Calculated properties

At the r2SCAN+D3(BJ) level, trigonal Se [P3121] shows a calculated direct band gap of 1.269 eV. Experiment gives it a smallest direct gap of 1.95 eV (at an unstated temperature). According to PET-OMat-S (machine-learned potential), tetragonal Cd3F2Br4 [#139] (under 1.5 GPa pressure) has an atomic volume of 30.1 Å³/atom.